Computed values

At the r2SCAN-L level, ScAl₅N₆ (P31m) shows an average volume per atom of 10.9 Å^3/atom. According to MACE-MPA-0 (machine-learned potential), Pt₂IrAg (Pmmm) has an average volume per atom of 15.7 Å^3/atom. According to PBEsol, YCoAl₂ (Cmcm) has an average volume per atom of 17.2 Å^3/atom. At the HSE06 level, Mn₂Ru₄Al₃In₃ (I4/mmm) shows an average volume per atom of 15.7 Å^3/atom. According to LDA, Ag₂BiGaTe₄ (I4̄) has an average volume per atom of 32.3 Å^3/atom. At the PBEsol level, La10PN (P2/m) shows an average volume per atom of 31.8 Å^3/atom. At the LDA level, Ga₃InAs₂Sb₂ (Pmm2) shows an average volume per atom of 26.4 Å^3/atom. At the PBEsol level, anti-NiAs-type NbN (-1.5% uniaxial strain along [1-100]) shows an average volume per atom of 10.4 Å^3/atom. Measurements on unstrained NbN (P63/mmc) find a volume of 10.55 Å³/atom (diffraction). At the OFR2 level, β-Ge₃N₄ (at 10 GPa) shows an average volume per atom of 11.8 Å^3/atom. According to HSE06, Mg3ZnO4 (Pmmm) has an average volume per atom of 9.4 Å^3/atom. According to GFN1-xTB (tight binding), skippenite (Bi₂Se₂Te) (R3̄m) (-1.5% biaxial strain in the (0001) plane) has an average volume per atom of 27.0 Å^3/atom. In experiments on unstrained Bi2Se2Te (R-3m), the volume is 29.43 Å³/atom (diffraction). According to WC, Ge₂Si (P3m1) has an average volume per atom of 21.9 Å^3/atom. At the optPBE-vdW level, Be2SnGeP2As2 (C2) shows an average volume per atom of 20.5 Å^3/atom. According to r²SCAN, Ta4ON (I-4m2) has an average volume per atom of 13.2 Å^3/atom. According to rev-vdW-DF2, Nb₂Ta (C2/m) has an average volume per atom of 17.9 Å^3/atom. At the PBEsol level, Si₂S₃O (C2) shows an average volume per atom of 20.2 Å^3/atom.